First-principles data

When monoclinic KEuPSe4 (P2_1/m) is calculated with B3LYP, the calculated energy gap is 2.15 eV. In the lab, it shows a band gap of 1.88 eV.
We ran RPBE on orthorhombic NaV2O5 (Pmmn) and found that its calculated energy gap is 0.71 eV. In the lab, it shows an optical gap of 0.9 eV (single crystal, 300 K, ellipsometry).
When MgCr2O4 (Fd-3m) is calculated with PBE0, the heat of formation is -2.56 eV per atom. When MgCr2O4 (Fd-3m) is measured, the formation enthalpy is -426.3 kcal/mol (298 K).
When η-carbide-type Ti4Ni2O is calculated with r²SCAN+rVV10, the Ti spin moment is 0.40 μ_B and the Ni spin moment is 0.36 μ_B.
We ran optB88-vdW on CuSiO3·H2O (R-3) and found that its Cu spin moment is 0.61 μ_B.
We ran r²SCAN0 on rock-salt sodium fluoride (Fm-3m) and found that its aggregate shear modulus is 37.0 GPa, its aggregate Young's modulus is 91.3 GPa, its isotropic transverse contraction ratio is 0.233, its C11 is 124 GPa, its C12 is 23.5 GPa and its C13 is 23.5 GPa. Measurements on it find a shear modulus of 31 GPa (rocksalt), a Young's modulus of 77 GPa (cubic, polycrystal, 293 K), a Poisson's ratio of 0.24 (cubic, 293 K, polycrystal average from single-crystal data), a C11 of 97 GPa (295 K) and a C12 of 24.3 GPa (295 K).
We ran GGA-PBE on orthorhombic calcium tantalum oxynitride (CaTaO2N) (Pmc2_1) and found that its cell parameter a is 7.840 Å, its b-axis lattice constant is 5.599 Å and its c is 5.716 Å.
We ran r²SCAN on triclinic NaSi3BO8 (P-1) and found that its bulk modulus B_0 is 77 GPa. In the lab, it shows a bulk modulus of 69 GPa (reedmergnerite, single crystal, high-pressure X-ray diffraction).
When cubic rubidium tetrahydridoborate (F-43m) is calculated with PBE0, the calculated energy gap is 8.12 eV.
When triclinic dipotassium dimolybdate (K2Mo2O7) (P-1) is calculated with r²SCANh, the static dielectric constant ε_0 is 10.3. In experiments on K2Mo2O7 (P-1), the static permittivity is 7.5 (triclinic, ceramic, at microwave frequency).
When monoclinic KSb (P2_1/c) (on the r2SCAN+rVV10 structure) is calculated with HSE06 with spin-orbit coupling, the calculated E_g (direct) is 1.20 eV. In experiments on it, the band gap is 0.9 eV.
We ran DD-r²SCANH on YNiSb (F-43m) (on the r2SCAN structure) and found that its calculated E_g (direct) is 1.49 eV.